Task: estimate the r2SCAN meta-GGA result for AuClI$_2$K$_4$ [P2/m, monoclinic].
Answer: average volume per atom 39.2 Å³ per atom

Task: estimate the WC result for Pt [Fm-3m] (+1% uniaxial strain along [001]).
Answer: average volume per atom 15.2 Å³ per atom
In the lab, unstrained Pt (Fm-3m) shows a volume of 15.08 Å³/atom (diffraction).